Calculated properties

Crystal & Symmetry & Theory & Bulk modulus [GPa] & observed \\
\hline
Ni2CrO5 & I4_1/amd & r2SCAN+U & 134 & - \\
Ta6Nb5Ir & Immm & r2SCAN & 206 & - \\
NiNbN2 & R-3m & PBEsol & 216 & - \\
YRh2Pt5Al4 & I4/mmm & r2SCAN & 196 & - \\
SmBiO4 & P2_1/c & r2SCAN & 154 & - \\
Ta9B19N25 & P3 & r2SCAN & 325 & - \\
ordered IrSn0.5Si0.5 & Pmmn & r2SCAN & 195 & - \\
ZnCoO2 & P3m1 & r2SCAN+U & 147 & - \\
VO2(B) & C2/m & r2SCAN+U & 178 & VO2 (C2/m): bulk modulus 129.1 GPa (nanostructure, X-ray diffraction in a diamond anvil cell) \\
wurtzite MgTe & P63mc & r2SCAN+rVV10 & 38 & - \\
LiFeAu2Al2 & P-3m1 & r2SCAN & 85 & - \\
Mg3Fe2Ga4Te12 & I-42m & r2SCAN+rVV10 & 32 & - \\
ScNi2Ge2 & I4/mmm & r2SCAN & 135 & - \\
Fe4CoNiPd2Al8 & I4/mmm & r2SCAN & 150 & - \\
Ca11Fe2O14 & P-3m1 & r2SCAN+U & 122 & - \\
GeSi & Pmma & r2SCAN+rVV10 & 87 & - \\
MgMn2F6 & P4_2/mnm & r2SCAN+U & 98 & - \\
Rb3TlI4 & R-3m & r2SCAN+rVV10 & 14 & - \\
YPtIn & Pnma & r2SCAN & 109 & - \\
ordered Sr0.5Ca0.5AuAs & P-3m1 & r2SCAN & 66 & - \\
Gd7Ni4Sb7 & R3 & r2SCAN & 79 & - \\
Pm3TlC & Pm-3m & r2SCAN+rVV10 & 73 & - \\
Ag4Cu3F10 & Immm & r2SCAN+U & 84 & - \\
LiSr2IO6 & Fm-3m & r2SCAN & 98 & - \\
ZnCo3Fe7GeO16 & P1 & r2SCAN+U & 188 & - \\
MoFeSi & Cmcm & r2SCAN & 238 & - \\
Ba2Sb2O5 & Pnma & r2SCAN & 41 & - \\
HoAgO2 & R-3m & r2SCAN & 121 & - \\
Mn4AsPo2 & I4/mmm & r2SCAN & 19 & - \\
Ba2AuAs & Fm-3m & r2SCAN & 39 & - \\
Y3ZrCr6Mn2Al6C6 & Cm & r2SCAN & 125 & - \\
ScIr5SnB3 & Pmc2_1 & r2SCAN & 247 & - \\